DFT results

Task: estimate the vdW-DF3-opt2 result for perovskite potassium copper fluoride (I4/mcm) (remark: without LO-TO splitting).
Answer: maximum zone-center phonon frequency (no LO-TO splitting) 469 cm⁻¹

Q: What does rev-vdW-DF2 give for TbPO4 (I41/amd) (remark: without LO-TO splitting)?
A: The maximum zone-center phonon frequency (no LO-TO splitting) is 1021 cm⁻¹.
As measured, it has a highest zone-centre phonon of 1048 cm⁻¹ (295 K, micro-Raman).

Task: estimate the revPBE result for cubic Mg3Al2Si3O12 (Ia-3d) (remark: without LO-TO splitting).
Answer: maximum zone-center phonon frequency (no LO-TO splitting) 1005 cm⁻¹

Q: What does r2SCAN+rVV10, harmonic give for tetragonal tungsten oxytetrachloride (WOCl4) (I4) (remark: without LO-TO splitting)?
A: The maximum zone-center phonon frequency (no LO-TO splitting) is 820 cm⁻¹.

Task: estimate the MS2 result for pyrochlore lanthanum hafnate (Fd-3m) (remark: without LO-TO splitting).
Answer: maximum zone-center phonon frequency (no LO-TO splitting) 764 cm⁻¹
In experiments on it, the highest zone-centre phonon is 755 cm⁻¹ (pyrochlore, powder, highest Raman-active mode, F2g, Raman spectroscopy).

Q: What does DFT (LDA) give for B1 potassium chloride (remark: without LO-TO splitting)?
A: The maximum zone-center phonon frequency (no LO-TO splitting) is 161 cm⁻¹.
Measurements on it find a highest zone-centre phonon of 145.4 cm⁻¹.

Q: What does BEEF-vdW give for T′-Nd2CuO4 (I4/mmm) (remark: without LO-TO splitting)?
A: The maximum zone-center phonon frequency (no LO-TO splitting) is 483 cm⁻¹.
As measured, it has a highest zone-centre phonon of 511 cm⁻¹ (tetragonal T' structure, single crystal, infrared reflectivity).

Task: estimate the HSEsol result for NdGaO3 (Pnma) (remark: without LO-TO splitting).
Answer: maximum zone-center phonon frequency (no LO-TO splitting) 721 cm⁻¹